BaNd2CoO5 (Immm): calculated and measured properties

Volume
- calculated, rigid-ion Morse (force field): 15.09 Å³/atom
- calculated, r2SCAN+U: 15.01 Å³/atom
- calculated, HSE: 14.92 Å³/atom
- calculated, GGA-PBEsol: 13.97 Å³/atom
- calculated, PET-OMat-S (machine-learned potential): 15.29 Å³/atom
- calculated, r²SCAN: 14.71 Å³/atom
- measured: 14.87 Å³/atom (diffraction)